First-principles data

In experiments on HoCo3B2 (P6/mmm), the saturation moment per atom is 1.627 μB (magnetization at 4.2 K up to 7 T). When HoCo3B2 in P6/mmm is calculated with MGGAC, the net magnetic moment is 0.84 μB per atom.
We ran PET-OMAD-S (machine-learned potential) on trigonal NaAgBaFeV2O8 in P3m1, No. 156 (+2% (0001) biaxial strain) and found that its volume is 13.0 Å³ per atom.
We ran MACE-MPA-0 (machine-learned potential) on BeZnSe2 in Cm and found that its energy relative to the Cm order is 27.78 meV/atom.
When orthorhombic Mn4GaTl in Cmmm, No. 65 is calculated with DFT-LDA, the density of states within about 0.2 eV of the Fermi level is 1.036 states/eV per atom.
When monoclinic C14H24N2NiO15P4 in C2/c, No. 15 (-2% (001) biaxial strain) is calculated with hybrid DFT (HSE06), the net magnetic moment is 0.03 μB per atom.
When trigonal CsKSF6 in P312, No. 149 is calculated with DFT (PBEsol), the median energy of the optical transitions is 8.310 eV.
When Sr4Ti3O10 in I4/mmm (+1.5% shear strain between [110] and [001]) is calculated with hybrid DFT (HSE06), the mean distance to the nearest neighbour is 2.099 Å, the shortest distance from Ti to its first shell of neighbours is 1.935 Å and the longest distance from Ti to its first shell of neighbours is 1.987 Å.
We ran DFT (r2SCAN) on an ultrathin sheet of WSO6 (remark: doubtful) and found that its work function is 9.57 eV.
When triclinic Ni2Pd2Au3In2 in P1, No. 1 (Cm ordered phase) is calculated with DFT (PBEsol), the volume is 15.6 Å³ per atom.
We ran r2SCAN+rVV10 on PtTa2Te6 in C2/m and found that its density of states within about 0.2 eV of the Fermi level is 0.440 states/eV per atom.
When Sc4SbTeSeS in P2/m is calculated with PET-OMAD-S (machine-learned potential), the formation energy is -1.49 eV per atom.
We ran DFT (PBEsol) on hexagonal Ir2B3 in P63/mmc, No. 194 and found that its formation energy is -0.16 eV per atom.